DFT results

We ran DFT-PBEsol on NaCrF6 in R-3 and found that its unit cell dimension a is 5.670 angstrom and its unit-cell parameter c is 14.02 angstrom. When substitutional Hf on the Zr site (12-fold site) in Zr3Ni4Si4 in Immm, orthorhombic (1-in-9 replacement) is calculated with DFT-r2SCAN, the unit cell dimension a is 3.851 angstrom, the b lattice parameter is 6.367 angstrom, the unit-cell parameter c is 12.67 angstrom, the mean distance between the dopant and its 12 nearest neighbours is 2.782 angstrom and the lattice volume change on a per-atom basis is -0.249 %. We ran DFT-r2SCAN on substitutional Sb on the Si site in stannite Cu2HgSiTe4 (1-in-5 replacement) and found that its unit cell dimension a is 6.183 angstrom, its unit-cell parameter c is 11.97 angstrom, its mean distance between the dopant and its 4 nearest neighbours is 2.860 angstrom and its lattice volume change on a per-atom basis is 2.161 %. When CsK2Au2 in Cmc2_1, orthorhombic is calculated with DFT-r2SCAN, the unit cell dimension a is 5.184 angstrom, the b lattice parameter is 15.55 angstrom, the unit-cell parameter c is 9.949 angstrom, the D_calc is 5.012 g/cm3, the average nearest-neighbor distance is 3.242 angstrom and the shortest nearest-neighbor distance is 2.845 angstrom. When Ge2SeTe in Pmc21 is calculated with r2SCAN+rVV10 (remark: doubtful: two programs disagree under rev-vdW-DF2), the unit cell dimension a is 3.985 angstrom, the b lattice parameter is 4.589 angstrom and the average nearest-neighbor distance is 2.600 angstrom. When substitutional Pt on the Cu site in La2Ni3CuAs4 in P-4m2, tetragonal (1-in-4 replacement) is calculated with DFT-r2SCAN, the unit cell dimension a is 4.280 angstrom, the unit-cell parameter c is 9.496 angstrom, the mean distance between the dopant and its 4 nearest neighbours is 2.550 angstrom and the lattice volume change on a per-atom basis is 0.560 %. We ran DFT-r2SCAN on substitutional P on the Se site (site 5 of 5) in Hg6SSe5 in P1, triclinic (1-in-10 replacement) and found that its unit cell dimension a is 4.306 angstrom, its b lattice parameter is 7.486 angstrom, its unit-cell parameter c is 11.45 angstrom, its mean distance between the dopant and its 4 nearest neighbours is 2.462 angstrom and its lattice volume change on a per-atom basis is -1.564 %. When YRhPtSi2 in I-4m2, tetragonal is calculated with DFT-r2SCAN, the unit cell dimension a is 4.040 angstrom and the unit-cell parameter c is 10.09 angstrom. We ran DFT-PBEsol on substitutional Ge on the Al site in Mn2AlB2 MAB phase (1-in-5 replacement) and found that its unit cell dimension a is 2.881 angstrom, its b lattice parameter is 11.01 angstrom, its unit-cell parameter c is 2.784 angstrom, its mean distance between the dopant and its 2 nearest neighbours is 2.316 angstrom and its lattice volume change on a per-atom basis is 0.019 %. When Mo2Ir3Co3 in P-6m2 is calculated with DFT-r2SCAN, the unit cell dimension a is 5.366 angstrom and the unit-cell parameter c is 4.251 angstrom. When rutile-type SiO2 is calculated with DFT-r2SCAN, the unit cell dimension a is 4.185 angstrom and the unit-cell parameter c is 2.669 angstrom. In the lab, it shows a = 4.179, c = 2.665 Å (powder). We ran DFT-PBEsol on dreyerite (BiVO4) and found that its unit cell dimension a is 7.304 angstrom and its unit-cell parameter c is 6.405 angstrom. Experiment gives BiVO4 (I41/amd) a = 7.303, c = 6.458 Å (dreyerite, zircon type). We ran DFT-PBEsol on ScTa4Fe5 in P4/mmm, tetragonal and found that its unit cell dimension a is 3.026 angstrom, its unit-cell parameter c is 15.26 angstrom, its D_calc is 12.45 g/cm3, its average nearest-neighbor distance is 2.606 angstrom and its shortest nearest-neighbor distance is 2.558 angstrom. We ran DFT-r2SCAN on substitutional Cd on the Al site in Ti3AlB4 in Pmmm, orthorhombic (1-in-4 replacement) and found that its unit cell dimension a is 3.035 angstrom, its b lattice parameter is 3.284 angstrom, its unit-cell parameter c is 8.358 angstrom, its mean distance between the dopant and its 2 nearest neighbours is 2.458 angstrom and its lattice volume change on a per-atom basis is 1.513 %. When substitutional Si on the O site (next to 2 Sn) in La2Sn2O7 in Fd-3m, cubic (1-in-28 replacement) is calculated with DFT-HSE06, the unit cell dimension a is 10.83 angstrom, the mean distance between the dopant and its 2 nearest neighbours is 2.394 angstrom and the lattice volume change on a per-atom basis is 3.639 %. When GaAlO2 in R-3m is calculated with DFT-r2SCAN, the unit cell dimension a is 2.802 angstrom and the unit-cell parameter c is 18.19 angstrom.